HISS predicts that NiAs-type AuSn (+3% axial strain in the [1-100] direction) has a minimum optical phonon frequency ω<sub>min</sub> at the Γ point (imaginary modes negative) of 48.88 1/cm.
DFT-PBEsol predicts that BaCdGaPd (R3m, #160) (+2% axial strain in the [0001] direction) has a minimum optical phonon frequency ω<sub>min</sub> at the Γ point (imaginary modes negative) of 62.49 1/cm.
DFT-PBEsol gives AsO<sub>4</sub>Rb<sub>3</sub> (P6<sub>3</sub>, #173) a minimum optical phonon frequency ω<sub>min</sub> at the Γ point (imaginary modes negative) of 41.73 1/cm, an orientationally averaged electronic relative permittivity ε<sub>r</sub>,∞ of 2.246, an isotropically averaged refractive index n(λ → ∞) of 1.499 and a birefringence Δn (n<sub>e</sub> − n<sub>o</sub>) of 0.017.
BEEF-vdW gives Ni<sub>3</sub>Si<sub>2</sub>Zr (P6/mmm, #191) a minimum optical phonon frequency ω<sub>min</sub> at the Γ point (imaginary modes negative) of 73.20 1/cm.
PET-MAD-S 1.6+D3(BJ) (machine-learned potential) predicts that Zr3S5Se (Cm) (on the lattice of Sn3S5Se) has a minimum optical phonon frequency ω<sub>min</sub> at the Γ point (imaginary modes negative) of 59.25 1/cm.
DFT-PBEsol predicts that marcasite-type As<sub>2</sub>Ru (Pnnm, #58) has a minimum optical phonon frequency ω<sub>min</sub> at the Γ point (imaginary modes negative) of 128.8 1/cm, a κ<sub>l</sub>,avg (300 K) of 35.72 W/mK and an average κ<sub>L</sub> at room temperature (isotopically pure) of 38.08 W/mK. In experiments on it, the thermal conductivity is 16 W/(m K) (polycrystal, 295 K, laser flash).
vdW-DF3-opt2 predicts that AlFe<sub>4</sub>Si<sub>2</sub>V (R-3m, #166) has a minimum optical phonon frequency ω<sub>min</sub> at the Γ point (imaginary modes negative) of 192.4 1/cm.
PET-MAD-S 1.6 (machine-learned potential) predicts that CaZnO2 (P-4m2) has a minimum optical phonon frequency ω<sub>min</sub> at the Γ point (imaginary modes negative) of 192.0 1/cm.
DFT-PBEsol predicts that Sc3Hf2AlRh6 (Immm) has a minimum optical phonon frequency ω<sub>min</sub> at the Γ point (imaginary modes negative) of 87.02 1/cm.
EAM (force field) gives hcp Al (P6<sub>3</sub>/mmc, #194) ([0001] axis strained by +1.6%, remaining dimensions unchanged) a minimum optical phonon frequency ω<sub>min</sub> at the Γ point (imaginary modes negative) of 123.7 1/cm.
DFT-PBEsol gives Hf<sub>2</sub>O<sub>6</sub>PbSr (Imm2, #44) (-1% axial strain in the [001] direction) a minimum optical phonon frequency ω<sub>min</sub> at the Γ point (imaginary modes negative) of 37.23 1/cm, an orientationally averaged electronic relative permittivity ε<sub>r</sub>,∞ of 5.419 and an isotropically averaged refractive index n(λ → ∞) of 2.328.
PET-OMAD-S (machine-learned potential) gives AgO<sub>4</sub>S (P-1, #2) (+1.5% isotropic strain within the (010) plane) a minimum optical phonon frequency ω<sub>min</sub> at the Γ point (imaginary modes negative) of 62.10 1/cm.
SOGGA predicts that hcp Cd (P63/mmc) (at 3 GPa) has a minimum optical phonon frequency ω<sub>min</sub> at the Γ point (imaginary modes negative) of 49.19 1/cm.
HSE06+D3(BJ) gives Al<sub>3</sub>Ga<sub>5</sub>Se<sub>7</sub>Te (P3m1, #156) (-1.5% isotropic strain within the (0001) plane) a minimum optical phonon frequency ω<sub>min</sub> at the Γ point (imaginary modes negative) of 14.91 1/cm.
MACE-MPA-0 (machine-learned potential) gives Na2CdSnTe4 (I-4) a minimum optical phonon frequency ω<sub>min</sub> at the Γ point (imaginary modes negative) of 30.23 1/cm.
PET-MAD-S 1.6 (machine-learned potential) gives SnTi<sub>2</sub>Zn (P4/mmm, #123) a minimum optical phonon frequency ω<sub>min</sub> at the Γ point (imaginary modes negative) of 140.5 1/cm.
DFT-r2SCAN gives Ni2CuAl (I4/mmm) (+1% biaxial strain in the (001) plane) a minimum optical phonon frequency ω<sub>min</sub> at the Γ point (imaginary modes negative) of 197.0 1/cm.
HISS+SOC gives MgTe<sub>2</sub> (Pnnm, #58) a minimum optical phonon frequency ω<sub>min</sub> at the Γ point (imaginary modes negative) of 42.69 1/cm.
r2SCAN+D3(BJ)-ATM predicts that Cu<sub>2</sub>Rb<sub>2</sub>SSe (Amm2, #38) (fixed Cs<sub>2</sub>Cu<sub>2</sub>SSe cell) has a minimum optical phonon frequency ω<sub>min</sub> at the Γ point (imaginary modes negative) of 31.64 1/cm, an orientationally averaged electronic relative permittivity ε<sub>r</sub>,∞ of 3.791 and an isotropically averaged refractive index n(λ → ∞) of 1.947.
SevenNet-0 (machine-learned potential) gives BNb<sub>2</sub>Ru<sub>6</sub> (Fm-3m, #225) a minimum optical phonon frequency ω<sub>min</sub> at the Γ point (imaginary modes negative) of 10.83 1/cm.
DFT-PBEsol gives CoAuCu (P3m1) (+3% biaxial strain in the (11-20) plane, other dimensions held) a minimum optical phonon frequency ω<sub>min</sub> at the Γ point (imaginary modes negative) of 65.35 1/cm.
MACE-MPA-0+D3(BJ) (machine-learned potential) gives SrCaSb (I4/mmm) (at 2 GPa) a minimum optical phonon frequency ω<sub>min</sub> at the Γ point (imaginary modes negative) of 61.93 1/cm.
DFT-PBEsol predicts that AgAl<sub>2</sub>PtTi<sub>2</sub> (P-6m2, #187) has a minimum optical phonon frequency ω<sub>min</sub> at the Γ point (imaginary modes negative) of 79.04 1/cm.
SevenNet-0 (machine-learned potential) gives Ag2CdSiSSe3 (Cm) (+2% biaxial strain in the (001) plane, other dimensions held) a minimum optical phonon frequency ω<sub>min</sub> at the Γ point (imaginary modes negative) of 33.84 1/cm.
DFT-PBEsol gives PdPt<sub>3</sub> (I4/mmm, #139) a minimum optical phonon frequency ω<sub>min</sub> at the Γ point (imaginary modes negative) of 113.7 1/cm, a 300 K lattice-scattering resistivity in the basal plane of 10.10 μΩ cm, an e-ph resistivity at room temperature (I ∥ c) of 13.38 μΩ cm, an electron-phonon coupling parameter of 0.447 and an electronic MFP λ<sub>e</sub> (T = 300 K) of 5.373 nm.
PET-OMAD-S (machine-learned potential) predicts that AuZn<sub>5</sub> (P-62m, #189) (P = 10 GPa) has a minimum optical phonon frequency ω<sub>min</sub> at the Γ point (imaginary modes negative) of 101.6 1/cm.
DFT (LDA) gives rhombohedral As<sub>2</sub>Te<sub>3</sub> (-1.5% axial strain in the [0001] direction) a minimum optical phonon frequency ω<sub>min</sub> at the Γ point (imaginary modes negative) of 47.50 1/cm.
PET-MAD-S 1.6 (machine-learned potential) predicts that GaHfPt<sub>2</sub> (P6<sub>3</sub>/mmc, #194) has a minimum optical phonon frequency ω<sub>min</sub> at the Γ point (imaginary modes negative) of 58.56 1/cm.
PET-MAD-S 1.6 (machine-learned potential) predicts that Sn2Ge3Si3 (Cmm2) has a minimum optical phonon frequency ω<sub>min</sub> at the Γ point (imaginary modes negative) of 65.93 1/cm.
DFT-PBEsol gives AgIrTi<sub>4</sub> (P4/mmm, #123) a minimum optical phonon frequency ω<sub>min</sub> at the Γ point (imaginary modes negative) of 86.97 1/cm.
DFT-PBEsol predicts that CaF<sub>6</sub>MgRb<sub>2</sub> (Fm-3m, #225) has a minimum optical phonon frequency ω<sub>min</sub> at the Γ point (imaginary modes negative) of 72.89 1/cm.
DFT-PBEsol gives IrMo (P4/mmm, #123) (fixed VIr cell) a minimum optical phonon frequency ω<sub>min</sub> at the Γ point (imaginary modes negative) of 177.8 1/cm.